Calculated properties

Q: What does RPBE against the same mixture give for KBrO<sub>3</sub> (potassium bromate) [No. 160] (compare: mixture)?
A: The RPBE energy relative to the mixture of competing phases is 197 meV per atom.

Task: estimate the r2SCAN with spin-orbit coupling result for Sr2Pb [Pnma].
Answer: E<sub>inv</sub> (r2SCAN, negative for inverted bands) 0.29 eV

Q: What does Boltzmann equation in PET-MAD, on a structure that the potential relaxed and DFT didn't give for AgIn<sub>5</sub>Te<sub>8</sub> [No. 111] (temperature: 300)?
A: The average κ<sub>L</sub> at 300 K (MLIP, BTE) is 1.97 W/(m K), the κ<sub>ph</sub> at 300 K along the most thermally conductive direction, from the BTE using a machine learning potential (MLP) is 2.25 W/(m K), the lowest directional lattice thermal conductivity at 300 K from the Boltzmann transport equation with a machine-learning interatomic potential is 1.40 W/(m K), the lattice thermal conductivity anisotropy ratio κ<sub>max</sub>/κ<sub>min</sub> at 300 K (BTE, machine-learned potential) is 1.61, the mean phonon thermal conductivity κ<sub>ph</sub> at 300 K for isotopically pure material (Boltzmann transport, machine-learned force field) is 1.98 W/(m K) and the mode-averaged relative phonon linewidth ⟨Γ/ω⟩ (MLFF + BTE, 300 K) is 1.6 %.
As measured, it has a thermal conductivity of 1.08 W/(m K) (polycrystal, 295 K, laser flash).

Task: estimate the PBEsol result for CaMg<sub>3</sub>Ni<sub>2</sub> [No. 191].
Answer: heat of formation -0.03 eV atom⁻¹

Q: What does r2SCAN, from the optical spectrum give for LaOs<sub>2</sub>Si<sub>2</sub> [No. 139] (wavelength: 633, thickness: 10)?
A: The Drude plasma frequency is 4.24 eV.

Task: estimate the r²SCAN result for Zr<sub>6</sub>TcPb<sub>2</sub> [No. 189].
Answer: heat of formation -0.30 eV atom⁻¹

Task: estimate the HSE06 with spin-orbit coupling result for KSnAs [P63mc].
Answer: calculated energy band gap 0.78 eV
Experimentally, KSnAs (P63mc) has an optical gap of 0.65 eV (from a Tauc plot for an indirect gap, at an unstated temperature, by diffuse reflectance).

Q: What does r2SCAN+rVV10 give for Rb2LiScCl6 [Fm-3m]?
A: The calculated Kane energy at the minimum direct band gap is 0.00 eV.

Task: estimate the a calculation of effective masses (r2SCAN on HSE06's structure, without spin-orbit coupling) result for Na<sub>2</sub>Al<sub>2</sub>Sb<sub>2</sub>O<sub>7</sub> [No. 164].
Answer: ⟨m<sub>h</sub>*⟩ 1.97 mₑ, electron DOS mass 1.05 mₑ, lightest principal electron mass 0.58 mₑ, largest principal value of the conduction-band effective mass tensor 0.95 mₑ, vertical energy gap from the conduction band edge to the next band up 1.79 eV and DOS effective mass m<sub>d</sub>* for holes 2.90 mₑ

Task: estimate the PBEsol with the coupling to phonons result for AuPb [P63/mmc].
Answer: γ 2.46 mJ/(mol K²)

Q: What does r²SCAN give for rock-salt titanium carbide [No. 225]?
A: The width of the photon-energy interval showing hyperbolic behaviour is 0.00 eV, the CIE 1976 a,b chroma is 2, the CIE L* is 74, the a* is 2, the CIELAB yellow-blue coordinate b* is -1 and the smallest eigenvalue of the plasma frequency tensor is 3.82 eV.

Task: estimate the PBEsol result for LiHgBi [No. 216].
Answer: electrical resistivity due to phonon scattering at 300 K along the least resistive direction 16.48 μΩ-cm, electrical resistivity anisotropy ratio (max/min) 1.00 and line resistivity at 8 nm linewidth and 300 K (square cross-section) 64.3 μΩ-cm